First-principles data

At the PET-MAD-S 1.6+D3(BJ) (machine-learned potential) level, C₆H₃F₃ [C2/c] (at 1 GPa) shows a volume of 9.9 Å³/atom. Measurements on C6H3F3 (C2/c) at ambient pressure find a volume of 11.65 Å³/atom (233 K, diffraction).

At the DFT (LDA) level, GaBPAs [R3m] (remark: without LO-TO splitting) shows a highest zone-center phonon frequency of 724 cm-1.